cubic diamond (C), +1% biaxial strain in the (001) plane by Tersoff (force field) → volume 5.8 Å^3/atom [experiment: unstrained C (Fd-3m): volume = 5.67 Å³/atom (293 K, diffraction)]
wurtzite AlN in P6₃mc, no. 186, -0.75% uniaxial strain along [11-20] by PBE+D3 → volume 10.4 Å^3/atom [experiment: unstrained AlN (P63mc): volume = 10.43 Å³/atom (diffraction)]
Na2ZnGe in F-43m by BLYP → volume 20.8 Å^3/atom [experiment: Na2ZnGe (Cmcm): volume = 23.45 Å³/atom (167 K, diffraction)]
IrPtNiAl₃ in P4mm, no. 99 by r²SCAN → volume 13.2 Å^3/atom
Hf₂TiC₂N in P3̄m1, no. 164 by PW91 → volume 11.6 Å^3/atom
Ag₃Ir in P6̄m2, no. 187 by PET-OMat-S (machine-learned potential) → volume 16.6 Å^3/atom
TaSi in Pm3̄m, no. 221 by GGA-PBE → volume 15.7 Å^3/atom
Mg2Si in Fm-3m by GGA-PBE → volume 21.5 Å^3/atom [experiment: volume = 21.22 Å³/atom (diffraction)]